Calculated properties

## Pd2GeSi [P4/mmm]
PBEsol results
D<sub>calc</sub>: 8.824 g/cc
mean distance to the closest neighbouring atom: 2.612 angstrom
lattice constant a: 2.973 angstrom
mean Pd-site bond distance (CN = 14): 2.864 angstrom

## LuBr<sub>2</sub> [Fm-3m, cubic]
PBEsol results
D<sub>calc</sub>: 7.139 g/cc
mean distance to the closest neighbouring atom: 2.935 angstrom
lattice constant a: 6.779 angstrom
mean Br-site bond distance (CN = 4): 2.935 angstrom

## CsCl-type MgLu
PBEsol results
D<sub>calc</sub>: 6.644 g/cc
mean distance to the closest neighbouring atom: 3.186 angstrom
lattice constant a: 3.679 angstrom
mean Mg-site bond distance (CN = 8): 3.186 angstrom
observed: a = 3.727 Å (diffraction)

## Pd<sub>2</sub>LuSi<sub>2</sub> [I4/mmm, tetragonal]
PBEsol results
D<sub>calc</sub>: 9.075 g/cc
mean distance to the closest neighbouring atom: 2.499 angstrom
lattice constant a: 4.043 angstrom
c: 9.941 angstrom
mean Lu-site bond distance (CN = 16): 3.141 angstrom